Simulation summary

rhombohedral BeHg2ZnTe4 (beryllium mercury zinc telluride) (space group R3m) by r2SCAN => average volume per atom 30.4 Å^3/atom
alpha-Ge3N4, under uniaxial strain of +1.2% in the [11-20] direction by MACE-MPA-0+D3(BJ) (machine-learned potential) => average volume per atom 12.7 Å^3/atom
K3Sc2AlSb3H3 (space group R3) by HSE06 (remark: doubtful) => directional harmonic mean hole mass ⟨1/m_h*⟩⁻¹ 2.985 m₀
CdZn4S4Te (space group R3m) by r2SCAN+rVV10 => average volume per atom 22.1 Å^3/atom
IrAuCu2 (space group R3m) by r2SCAN => electronic density of states near the Fermi level (within about 0.2 eV) 0.614 states/eV per atom, mean Fermi velocity ⟨v_F⟩ 4.523 10⁵ m/s
monoclinic Ga3InN3As (space group Cm), +3% (010) biaxial strain, out-of-plane dimension fixed by PET-OMat-S (machine-learned potential) => energy relative to the unstrained structure 20.58 meV atom⁻¹, average in-plane stress (tensile positive) 6.739 GPa
tetragonal AgCu8 intermetallic (space group I4/mmm) by PBEsol (remark: doubtful: the k-mesh, or the interpolation on it, may be too coarse) => electronic density of states near the Fermi level (within about 0.2 eV) 0.305 states/eV per atom
tetragonal SrAg2PbS4 (strontium silver lead sulfide) (space group I-42m), under uniaxial strain of +1.5% in the [100] direction by PET-MAD-S 1.6 (machine-learned potential) (remark: without LO-TO splitting) => highest optical phonon frequency at Γ 309 cm^-1
monoclinic In2SbGaAlAs5 (space group Cm), under uniaxial strain of +1.5% in the [001] direction by HSE06 => theoretical band gap 0.62 eV
tetragonal CuCaSiGe2 (space group I4mm) by r2SCAN => electronic density of states near the Fermi level (within about 0.2 eV) 0.192 states/eV per atom, intraband plasma frequency ω_p (isotropic average) 5.545 eV, Drude plasma frequency for light polarized in the basal plane 6.564 eV, Drude plasma energy ħω_p along the c axis 2.468 eV, product of resistivity and electron mean free path, averaged over directions 19.65 10⁻¹⁶ Ω m², in-plane ρλ product 14.67 10⁻¹⁶ Ω m²
EuAl2GaSi (space group I4mm) by r2SCAN => min. optical phonon freq. at Γ (imag. as negative) 106.6 cm^-1
rhombohedral GaIn4P2Sb3 (space group R3m), (0001) biaxial strain, ε = +2.4% by PBEsol (remark: without LO-TO splitting) => highest optical phonon frequency at Γ 299 cm^-1
rhombohedral Be2Zn3Se5 (beryllium zinc selenide) (space group R3m) by PBEsol (remark: without LO-TO splitting) => highest optical phonon frequency at Γ 543 cm^-1
rhombohedral CdZn4O5 (cadmium zinc oxide) (space group R3m), +3% (0001) biaxial strain, out-of-plane dimension fixed by r2SCAN => energy relative to the unstrained structure 19.80 meV atom⁻¹, average in-plane stress (tensile positive) 7.897 GPa
trigonal Zn2HgS2Te (space group P3m1) by PBEsol => E_f -0.42 eV/atom
monoclinic HfMoSe4 (hafnium molybdenum selenide) (space group C2/m) by r2SCAN => magnetic moment 0.34 μB per atom
tetragonal CaRh2GaSi (calcium rhodium gallium silicide) (space group I4mm) by LDA => electronic density of states near the Fermi level (within about 0.2 eV) 0.409 states/eV per atom
trigonal H2Cd2O3 (space group P-3m1) by AFQMC => E_coh per atom 3.263 eV/atom
hexagonal CsScS2 (cesium scandium sulfide) (space group P63/mmc), under uniaxial strain of -3% in the [1-100] direction by r2SCAN => energy relative to the unstrained structure 5.813 meV atom⁻¹, tension-positive uniaxial stress -2.400 GPa
Ti5VC6 (space group P-3m1) by r2SCAN+rVV10 => average volume per atom 9.9 Å^3/atom
Rb2TaSCl5 (space group I4mm) by PBEsol (remark: without LO-TO splitting) => highest optical phonon frequency at Γ 463 cm^-1
monoclinic In2TlH3F6 (space group C2/m) by r2SCAN => largest normal-mode wavenumber at the simulation cell's Brillouin-zone center 1231 cm^-1
rhombohedral SnGeSSe (space group R3m), (0001) biaxial strain, ε = +1.5% by PET-OMAD-S (machine-learned potential) => average volume per atom 23.1 Å^3/atom
tetragonal TiNiRu5 intermetallic (space group P4/mmm) by HSE12 => electronic density of states near the Fermi level (within about 0.2 eV) 0.729 states/eV per atom
cubic PdNiIn2 intermetallic (space group Fm-3m) by SCAN => electronic density of states near the Fermi level (within about 0.2 eV) 0.372 states/eV per atom, mean Fermi velocity ⟨v_F⟩ 9.290 10⁵ m/s
rhombohedral K3Rb3TeS2Se3 (space group R3), under uniaxial strain of -0.75% in the [1-100] direction by PBEsol (remark: without LO-TO splitting) => highest optical phonon frequency at Γ 358 cm^-1
kesterite-type SnZnCu2Se4, (001) biaxial strain, ε = -2% by PBEsol => theoretical band gap 0.00 eV; vs measured: unstrained SnZnCu2Se4 (I-4): band gap 1.0 eV (direct)
β-HgS by r2SCAN+D3(BJ) (remark: without LO-TO splitting) => highest optical phonon frequency at Γ 164 cm^-1; vs measured: HgS (F-43m): highest zone-centre phonon 177 cm⁻¹ (film, optical spectra)
BeZn2Se3 (space group Imm2), on the lattice of BeZn2S3 by HSE06+BSE => n at 589 nm including e–h interaction 2.762; vs measured: unstrained BeZn2Se3 (alloy, F-43m): refractive index 2.4187 (ellipsometry in the visible)
cubic TaAlSrBaO6 (space group F-43m) by LDA (remark: doubtful) => directional harmonic mean hole mass ⟨1/m_h*⟩⁻¹ 1.121 m₀
Pd, under uniaxial strain of -0.8% in the [111] direction by r2SCAN-L => in-plane ρλ product 4.686 10⁻¹⁶ Ω m², ρλ along the c-axis 4.254 10⁻¹⁶ Ω m², energy relative to the unstrained structure 0.321 meV atom⁻¹, tension-positive uniaxial stress -1.346 GPa
Ca4SSe3 (space group P4/mmm) by PET-OMAD-S (machine-learned potential) => C44 26.55 GPa, Poisson's ratio (Hill) 0.228, longitudinal sound speed in the polycrystalline material 5.176 km/s, transverse sound velocity v_t of the polycrystalline aggregate 3.071 km/s, θ_D^el 348.5 K